Calculated properties

calcium indate (space group Pnma, No. 62) was studied in r²SCANh, where its mean atomic volume equals 12.5 Å3/atom.

Pb15TiO17 (space group Pmm2, No. 25) was studied in r2SCAN, where its mean atomic volume equals 19.6 Å3/atom.

Within r2SCAN, YCoCu (space group Imma, No. 74) is found to have a mean atomic volume of 16.1 Å3/atom.

Ru3Si (space group P4/mmm) was studied in r2SCAN, where its mean atomic volume equals 13.0 Å3/atom.

Within HSE06+D3, Y2GeI2 (space group R-3m, No. 166) is found to have a mean atomic volume of 30.8 Å3/atom.

Within r2SCAN, Cu2InGaTeS3 (space group P1) is found to have a mean atomic volume of 21.9 Å3/atom.

In experiments on V (Im-3m), the volume is 13.85 Å³/atom (diffraction). Within r2SCAN, body-centered cubic vanadium is found to have a mean atomic volume of 13.3 Å3/atom.

Within r²SCAN+rVV10, HgCd2S3 (space group Cc) is found to have a mean atomic volume of 25.2 Å3/atom.